Task: estimate the DFT (PBE) result for Al2Au (Fm-3m) (using the Al2Cu cell parameters).
Answer: elastic constant C44 55.22 GPa, Poisson's ratio (Voigt–Reuss–Hill average) 0.392, isotropic aggregate V_P 5.382 km s⁻¹, v_t (polycrystal) 2.273 km s⁻¹ and θ_D from elastic constants 302.6 K
In experiments on unstrained Al2Au (Fm-3m), the Debye temperature is 192 K (from 197Au recoil-free fraction, Mössbauer recoil-free fraction).

Task: estimate the DFT (PBEsol) result for ordered In0.5Ga0.5Sb (P3m1) (under uniaxial strain of -1% in the [11-20] direction).
Answer: atomic volume 31.4 Å³/atom

Task: estimate the DFT (PBEsol) result for CsHClF (Ima2) (biaxial ε_∥ = -1.5%, (010) plane).
Answer: atomic volume 23.7 Å³/atom

Q: What does rev-vdW-DF2 give for a 2D sheet of CaH4ZnO4 (in-plane ε_xx = ε_yy = +0.5%)?
A: The electron effective mass m* is 0.47 m_0.

Q: What does HSE06@PBE give for Cs2MgH2F2 (I4/mmm) (under uniaxial strain of -3% in the [001] direction)?
A: The calculated band gap is 5.06 eV.

Task: estimate the PBE+U result for RbKNi2F6 (P4/mmm).
Answer: maximum local spin moment 1.830 μ_B

Task: estimate the MACE-MPA-0 (machine-learned potential) result for MnFe5 (P-3m1) (-0.75% biaxial strain in the (0001) plane).
Answer: atomic volume 11.4 Å³/atom

Q: What does GFN1-xTB (tight binding) give for ordered Ga0.5Al0.5P (R3m)?
A: The K_0 is 69 GPa.

Task: estimate the RPBE result for cubic Laves phase ZrV2.
Answer: mean density of states in a window of roughly ±0.2 eV centred on E_F 2.264 states/eV per atom

Task: estimate the PET-OMat-S (machine-learned potential) result for Mn2InB2 (Cmmm).
Answer: min. optical phonon freq. at Γ (imag. as negative) 94.25 cm^-1

Task: estimate the r2SCAN meta-GGA result for WMoN2 (Pmm2) (+2% uniaxial strain along [100]).
Answer: average v_F 5.325 10⁵ m/s, elastic strain energy 6.575 meV/atom and axial stress under uniaxial loading (tensile positive) 10.38 GPa

Q: What does SevenNet-0 (machine-learned potential) give for ordered Ge0.25Si0.75O2 (Cmmm) (biaxial ε_∥ = +0.8%, (001) plane)?
A: The atomic volume is 8.5 Å³/atom.

Task: estimate the DFT (PBEsol) result for VNbO4 (Cmmm) (-4.5% uniaxial strain along [100]).
Answer: atomic volume 10.5 Å³/atom

Task: estimate the DFT (PBEsol) result for NiFe (R-3m).
Answer: length of lattice vector a 2.469 Å, length of lattice vector c 12.21 Å, ρ 8.855 g/cc, mean nearest-neighbour distance 2.469 Å, shortest center-to-vertex distance in the Fe coordination polyhedron 2.469 Å and longest center-to-vertex distance in the Fe coordination polyhedron 2.484 Å
Experimentally, NiFe (tetrataenite, P4/mmm) has a density of 8.28 g/cm³.

Q: What does PET-OMat-S (machine-learned potential) give for TiNbCP (R3m)?
A: The G_VRH is 112.3 GPa, the Young's modulus (Voigt–Reuss–Hill average) is 281.8 GPa, the elastic constant C11 is 330.6 GPa, the elastic constant C12 is 106.4 GPa, the elastic constant C13 is 132.3 GPa and the elastic constant C33 is 321.5 GPa.

Q: What does MACE-MPA-0 (machine-learned potential) give for HfZrGe2O8 (P-4m2) (remark: without LO-TO splitting)?
A: The maximum zone-center phonon frequency (no LO-TO splitting) is 700 cm^-1.

Task: estimate the optB86b-vdW result for Y2InGaSe6 (P-6m2) (under an applied pressure of 6 GPa).
Answer: calculated band gap 0.00 eV

Q: What does PBE+D3(BJ) give for Sb2Se2Te (R3m) (biaxial ε_∥ = +1.5%, (0001) plane)?
A: The length of lattice vector a is 4.169 Å, the length of lattice vector c is 28.14 Å, the ρ is 6.225 g/cc, the mean nearest-neighbour distance is 2.923 Å, the shortest center-to-vertex distance in the Sb coordination polyhedron is 2.839 Å and the longest center-to-vertex distance in the Sb coordination polyhedron is 3.020 Å.
Experimentally, unstrained Sb2Se2Te (R3m) has a = 4.112, c = 29.495 Å (diffraction).

Q: What does DFT (PBE) give for silicon carbide (P3m1)?
A: The ρ is 3.174 g/cc, the mean nearest-neighbour distance is 1.894 Å, the length of lattice vector a is 3.093 Å, the length of lattice vector c is 12.65 Å and the minimum pair distance r_min around Si sites is 1.893 Å.
Experiment gives SiC (4-layer polytype, P63mc) a density of 3.19 g/cm³ (ceramic, sintered, mixed 4H/6H, powder with 0.22 wt% O).

Q: What does DFT (PBEsol) give for IrCoNi6Si8 (Pm)?
A: The mean density of states in a window of roughly ±0.4 eV centred on E_F is 0.289 states/eV per atom.

Task: estimate the DFT (PBE) result for La2Au4AgPb (R-3m) (-3% biaxial strain in the (10-10) plane).
Answer: strain perpendicular to the (10-10) plane 5.569 %

Q: What does GW (G0W0@PBE) give for ordered Mg0.5Zn0.5O (P4/mmm)?
A: The calculated minimum direct energy gap is 4.035 eV.
In experiments on Mg0.5Zn0.5O (alloy, P63mc), the band gap is 4.5 eV (film).

Q: What does MS2 give for Al2BiSe4 (P4/nnc) (using the Ga2BiSe4 cell parameters)?
A: The electron effective mass m* is 0.64 m_0.

Q: What does DFT (PBE) give for WMoN2I2 (P-6m2) (under an applied pressure of 5 GPa)?
A: The calculated band gap is 0.00 eV.

Task: estimate the DFT-LDA result for TiVFe2 (P4/mmm) (under uniaxial strain of +2.4% in the [001] direction).
Answer: magnetization M 0.13 μB/atom

Q: What does MACE-MPA-0 (machine-learned potential) give for HfTi5N6 (P-1)?
A: The G_VRH is 150.4 GPa, the Young's modulus (Voigt–Reuss–Hill average) is 375.7 GPa, the Poisson's ratio (Voigt–Reuss–Hill average) is 0.249, the isotropic aggregate V_P is 8.037 km s⁻¹, the v_t (polycrystal) is 4.648 km s⁻¹ and the θ_D from elastic constants is 713.6 K.

Q: What does HSE06@PBE give for 8H-zinc sulfide (P6_3mc) (biaxial ε_∥ = +1%, (0001) plane)?
A: The calculated minimum direct energy gap is 3.300 eV.
When unstrained ZnS (8H, P63mc) is measured, the band gap is 3.83 eV.

Task: estimate the r2SCAN+rVV10 result for ordered MoS0.25Se1.75 (Cm).
Answer: calculated band gap 0.94 eV

Q: What does PBEsol+D3 give for a 2D sheet of ordered Ge0.5Sn0.5I2 (in-plane ε_xx = ε_yy = -0.75%)?
A: The IP is 5.66 eV.

Task: estimate the DFT (PBE) result for Pb2NbZrO6 (P4/mmm) (using the Pb2NbTiO6 cell parameters).
Answer: mean nearest-neighbour distance 2.167 Å and average of the 6 shortest interatomic distances from the Zr site 2.030 Å

Q: What does HSE03 give for a 2D sheet of VHfS2Se2?
A: The calculated band gap is 0.00 eV.

Task: estimate the PBE+U result for Pb5TiV4O15 (Cmm2).
Answer: maximum local spin moment 1.040 μ_B